First-principles data

cubic Ag1 Bi1 Br6 Cs1 K1 [F-43m], +1.5% equibiaxial strain in (110) by PET-MAD-S 1.6 (machine-learned potential) → average volume per atom 36.4 Å^3/atom
WC-type MoP, -2.4% equibiaxial strain in (0001) by DFT (PBE) → average volume per atom 14.0 Å^3/atom; vs experiment: unstrained MoP (P-6m2): volume 14.35 Å³/atom (diffraction)
cubic Ga4 N3 P1 [P-43m] by DFT (PBE) → average volume per atom 13.8 Å^3/atom
monoclinic Cu3 In2 O6 Sc1 [C2/m] by PET-OMat-S (machine-learned potential) → average volume per atom 13.9 Å^3/atom
trigonal Ag1 Cu1 In1 Pd3 [P3m1] by DFT (PBEsol) → average volume per atom 15.2 Å^3/atom
CuPt-type GaAs0.5Sb0.5, ε_[1-100] = -1%, uniaxial by DFT (PBE) → average volume per atom 26.7 Å^3/atom
orthorhombic Ni2Ge, -1% equibiaxial strain in (100) by WC → average volume per atom 11.6 Å^3/atom
monoclinic ordered SnS0.75Se1.25 [Cm], +2% equibiaxial strain in (100) by DFT-LDA → average volume per atom 23.8 Å^3/atom
orthorhombic Hf1 Mo2 Si2 Zr1 [Pmc21], +1.6% equibiaxial strain in (001) by r2SCAN meta-GGA → average volume per atom 17.0 Å^3/atom
hexagonal Ag4 Al5 Cu1 [P-6m2], ε_[0001] = -2.25%, uniaxial by EAM (force field) (remark: doubtful: it relaxed to a cell whose proportions differ from the given one's by over 8%) → average volume per atom 16.2 Å^3/atom
orthorhombic Ta2 V1 W3 [Cmmm] by SevenNet-0 (machine-learned potential) → average volume per atom 16.4 Å^3/atom
orthorhombic Ag2 Cl1 H2 P1 [Amm2], at p = 12 GPa by PBE+D3(BJ) → average volume per atom 12.2 Å^3/atom
In3GaTe4 [I422] by PET-MAD-S 1.6 (machine-learned potential) → average volume per atom 32.2 Å^3/atom
orthorhombic N6 Nb2 Ti3 V1 [Amm2] by rev-vdW-DF2 → average volume per atom 9.7 Å^3/atom
Nb4W3Mo [Pm] by r2SCAN meta-GGA → average volume per atom 16.7 Å^3/atom
ZrCo6Ge3Si3 [P-6m2], +0.8% uniaxial strain along [1-100] by MACE-MPA-0 (machine-learned potential) → average volume per atom 12.8 Å^3/atom
hexagonal Mo1 S2 Se2 W1 [P-6m2], at p = 2 GPa by SevenNet-l3i5+D3(BJ) (machine-learned potential) → average volume per atom 17.9 Å^3/atom
tetragonal Br3 Cl3 Cs2 Pb2 [P-4m2] by PET-MAD-S 1.6 (machine-learned potential) → average volume per atom 39.3 Å^3/atom
trigonal S1 Ta1 Te3 W1 [P3m1], at p = 4 GPa by vdW-DF-C09 → average volume per atom 22.0 Å^3/atom
tetrataenite (FeNi), at p = 10 GPa by DFT (PBEsol) → average volume per atom 10.3 Å^3/atom; vs experiment: FeNi (P4/mmm) at ambient pressure: volume 11.49 Å³/atom (diffraction)
monoclinic C1 Na2 O3 [C2/m], -0.75% equibiaxial strain in (001) by DFT (PBE) → average volume per atom 11.9 Å^3/atom; vs experiment: unstrained C1 Na2 O3 (C2/m): volume 11.56 Å³/atom (295 K, diffraction)
orthorhombic Hg1 Mg1 Se1 Te1 [Pmm2] by PBE+D3(BJ) → average volume per atom 31.0 Å^3/atom
NbW2MoSe8 [P-6m2], -4.5% biaxial strain in the (0001) plane by PBE+D3(BJ) → average volume per atom 18.7 Å^3/atom
antifluorite Na2S [Fm-3m] by DFT-LDA → average volume per atom 21.8 Å^3/atom; vs experiment: volume 23.39 Å³/atom (diffraction)
tetragonal Eu1 O6 Ta2 [P4/mmm], -1.6% equibiaxial strain in (001) by PET-OMat-S (machine-learned potential) → average volume per atom 13.7 Å^3/atom; vs experiment: unstrained Eu1 O6 Ta2 (Pmmm): volume 13.02 Å³/atom (diffraction)
wurtzite GaAs [P63mc] by DFT-LDA → average volume per atom 22.1 Å^3/atom; vs experiment: GaAs (F-43m): volume 22.59 Å³/atom (diffraction)
hexagonal ordered W0.8Mo0.2N [P-6m2], ε_[0001] = +2%, uniaxial by DFT (PBEsol) → average volume per atom 10.2 Å^3/atom
orthorhombic ordered In0.25Ga0.75N [Amm2], -1% equibiaxial strain in (010) by PET-OMat-S+D3(BJ) (machine-learned potential) → average volume per atom 12.4 Å^3/atom
tetragonal Co1 Ni1 Ru1 Si6 [I4mm], at p = 4.5 GPa by DFT (PBEsol) → average volume per atom 13.0 Å^3/atom
monoclinic Al6 Co2 Rh1 Ru3 [Cm], -3.6% equibiaxial strain in (001) by DFT (PBE) → average volume per atom 12.3 Å^3/atom
cubic InP [F-43m] by GFN1-xTB (tight binding) → average volume per atom 26.7 Å^3/atom; vs experiment: volume 25.41 Å³/atom (diffraction)
monoclinic Cd2 Mg1 O6 Zn3 [Cm], at p = 5 GPa by r2SCAN meta-GGA → average volume per atom 12.8 Å^3/atom